DFT results

At the DFT-HSE06 level, HfAuAl [F4̄3m, no. 216] shows a volume of 20.2 Å³/atom.
According to DFT-PBEsol, Mg3Zn3S2Te3Se [Cm] has a volume of 26.0 Å³/atom.
According to DFT-PBEsol, VTa2Nb2 [C2/m] has a volume of 16.7 Å³/atom.
According to r2SCAN+SOC, CuAuSn [I4/mmm] has a volume of 18.0 Å³/atom.
According to DFT-PBEsol, bismuth dioxide [C2/c, no. 15] (-2.4% uniaxial strain along [100]) has a volume of 14.0 Å³/atom. In the lab, unstrained BiO2 (C2/c) shows a volume of 13.98 Å³/atom (diffraction).
At the SevenNet-0 (machine-learned potential) level, CaAg₂S₂ [I4/mmm, no. 139] shows a volume of 20.8 Å³/atom.
According to DFT-r2SCAN, Cd₄Hg₂Se₂TeS₃ [C2, no. 5] (at 4 GPa) has a volume of 26.4 Å³/atom.
At the PET-OMat-S (machine-learned potential) level, ScHfAl [P4/nmm, no. 129] shows a volume of 22.0 Å³/atom.
At the PET-MAD-S 1.6 (machine-learned potential) level, FrKBr₂ [R3̄m, no. 166] shows a volume of 43.8 Å³/atom.
According to DFT-PBEsol, Sc₄HfNbCo₆ [I4/mmm, no. 139] has a volume of 14.7 Å³/atom.
At the r2SCAN+D3(BJ) level, VZrS₃Se [Cm, no. 8] shows a volume of 20.9 Å³/atom.
According to TM, V₃Mo₂ [R3̄m, no. 166] (-2.25% uniaxial strain along [0001]) (remark: doubtful: the cell isn't fully relaxed) has a volume of 14.1 Å³/atom.
According to DFT-r2SCAN, Hf2WSi6 [C222] has a volume of 15.0 Å³/atom.
At the DFT-HSE06 level, iron diantimonide [I4/mcm, no. 140] (remark: doubtful) shows a volume of 21.2 Å³/atom. When FeSb2 (Pnnm) is measured, the volume is 20.32 Å³/atom (diffraction).
According to SevenNet-l3i5 (machine-learned potential), Li₃AgCl₄ [R3m, no. 160] (+2% biaxial strain in the (0001) plane) has a volume of 23.2 Å³/atom.
At the PET-OMAD-S (machine-learned potential) level, Ga4Al2N3P3 [P3m1] shows a volume of 15.1 Å³/atom.
At the DFT-r2SCAN level, Pb₃GeS₄ [R3̄m, no. 166] shows a volume of 24.8 Å³/atom.
At the r2SCAN+D3(BJ) level, Pt₃Se₄S₂ [C2/m, no. 12] shows a volume of 20.4 Å³/atom.
At the PET-OMat-S (machine-learned potential) level, SnGeSi₄ [P3m1, no. 156] (at 4 GPa) shows a volume of 22.1 Å³/atom.
According to AM05, WC-type NbN [P-6m2] (-3% uniaxial strain along [11-20]) has a volume of 10.5 Å³/atom. Measurements on unstrained NbN (P-6m2) find a volume of 10.44 Å³/atom (diffraction).
At the DFT-r2SCAN level, Hg₃ZnSeTe₃ [Cm, no. 8] shows a volume of 32.1 Å³/atom.
According to r2SCAN+D3(BJ)-ATM, RbScO₂ [P6₃/mmc, no. 194] (at 3 GPa) has a volume of 14.1 Å³/atom. As measured, RbScO2 (P63/mmc) at ambient pressure has a volume of 14.63 Å³/atom (diffraction).
At the DFT (LDA) level, Mg₆In₂O [P4/mmm, no. 123] shows a volume of 18.1 Å³/atom.
At the DFT-PBEsol level, LaAuSb [P6₃mc, no. 186] shows a volume of 26.2 Å³/atom. When LaAuSb (P63/mmc) is measured, the volume is 26.13 Å³/atom (295 K, diffraction).